Calculated properties

ferroelectric perovskite cadmium titanate in Pna21, orthorhombic / HSE06 / calculated least direct gap: 3.98 eV / calculated band gap with spin-orbit coupling: 3.98 eV [expt.: CdTiO3 (phase not stated): band gap = 2.8 eV; CdTiO3 (Pnma): band gap = 2.8 eV (powder, diffuse reflectance)]
Na2PbUF8 in Pmmm / HSE06 / calculated least direct gap: 3.60 eV
K2RuCl6 in C2/m / r2SCAN+rVV10 / calculated least direct gap: 0.38 eV
Y2SCl4 in C2/c, monoclinic / HSE06 / calculated least direct gap: 4.59 eV / calculated band gap with spin-orbit coupling: 4.58 eV